Simulation summary

According to LC-ωPBE, cubic Mg₂GeSe₄ (space group Fd3̄m, no. 227) (-0.75% biaxial strain in the (001) plane) has a volume of 21.8 Å³/atom. According to PET-OMat-S (machine-learned potential), rhombohedral Sn₆BiAs (space group R3m, no. 160) has a volume of 29.4 Å³/atom. At the r²SCAN level, rhombohedral SnGeSeTe (space group R3m, no. 160) shows a volume of 28.2 Å³/atom. At the r2SCAN+rVV10 level, trigonal In₄Al₂N₅Sb (space group P3m1, no. 156) shows a volume of 16.2 Å³/atom. According to MACE-MPA-0 (machine-learned potential), LaIn2BiSe4 (space group P2/m) (-1.2% biaxial strain in the (010) plane) has a volume of 31.0 Å³/atom. At the PET-OMat-S (machine-learned potential) level, monoclinic Pt₃AgRu₄ (space group P2/m, no. 10) shows a volume of 14.9 Å³/atom. At the SevenNet-0 (machine-learned potential) level, hexagonal PdCu₁₅ (space group P6̄m2, no. 187) shows a volume of 12.1 Å³/atom. At the rVV10 level, C6H17BiN2O5 (space group P-1) shows a volume of 8.8 Å³/atom. At the GGA-PBEsol level, rhombohedral Be₂BO₃H (space group R3̄c, no. 167) (-3% biaxial strain in the (0001) plane) shows a volume of 9.3 Å³/atom. According to GGA-PBEsol, trigonal Na₃Cl₂Br (space group P3̄m1, no. 164) has a volume of 23.2 Å³/atom. According to rVV10, cubic Xe (xenon) (space group Fm3̄m, no. 225) has a volume of 54.4 Å³/atom. According to r²SCAN, BaSb3 (space group P21/c) (-3.6% biaxial strain in the (001) plane) has a volume of 36.0 Å³/atom. At the HSE06+D3 level, GaSCl (space group Amm2) shows a volume of 28.3 Å³/atom. At the r²SCAN level, tetragonal CuGa₂PSe₂ (space group I4̄m2, no. 119) shows a volume of 21.3 Å³/atom. At the r²SCAN level, orthorhombic PtGe₃Ni₂Si₃ (space group Amm2, no. 38) (at 16 GPa) shows a volume of 13.3 Å³/atom. At the GGA-PBEsol level, monoclinic Cs₂H₂Te (space group C2/c, no. 15) shows a volume of 33.6 Å³/atom. At the GGA-PBEsol level, AuPd2CoSn2 (space group P3m1) shows a volume of 16.1 Å³/atom. According to DFT-LDA, MnNiSn (space group F-43m) has a volume of 15.6 Å³/atom. In the lab, Ni3Sn (Fm-3m) at ambient pressure shows a volume of 13.37 Å³/atom (diffraction). According to GGA-PBEsol, high-temperature cubic Ni₃Sn (at 4 GPa) has a volume of 12.2 Å³/atom. At the WC level, L12 niobium trialuminide shows a volume of 15.7 Å³/atom. At the HISS+SOC level, hexagonal Sc₃Pd₂Ga₄ (space group P6̄, no. 174) shows a volume of 17.3 Å³/atom. According to r²SCAN, tetragonal InAlP₂ (space group P4̄m2, no. 115) (at 2 GPa) has a volume of 22.4 Å³/atom. At the OFR2 level, orthorhombic LiMoPO (space group Pmma, no. 51) (+2.4% biaxial strain in the (100) plane) shows a volume of 14.6 Å³/atom. At the r²SCAN level, YPd2Al3 (space group P6/mmm) shows a volume of 17.4 Å³/atom. According to MACE-MPA-0 (machine-learned potential), In5AlP3Sb3 (space group Amm2) has a volume of 24.9 Å³/atom. According to GGA-PBEsol, tetragonal Zn₄Cu₃ (space group I4/mmm, no. 139) (+1.5% uniaxial strain along [110]) has a volume of 12.7 Å³/atom. At the MACE-MPA-0 (machine-learned potential) level, Li5PTe (space group P4/mmm) shows a volume of 17.3 Å³/atom. At the r2SCAN+SOC level, Lu8O8H7F (space group R3m) (at 5 GPa) shows a volume of 11.4 Å³/atom. According to GGA-PBEsol, Hf4MoGa (space group P4/mcc) has a volume of 19.5 Å³/atom. At the GGA-PBEsol level, monoclinic Si₅C (space group P2/m, no. 10) shows a volume of 16.3 Å³/atom. At the MS-B86bl level, In3Al2B3P8 (space group P222) (-1% biaxial strain in the (010) plane) shows a volume of 18.5 Å³/atom. According to Stillinger-Weber (force field), trigonal Cd₈Se₃Te₅ (space group P3m1, no. 156) has a volume of 31.5 Å³/atom.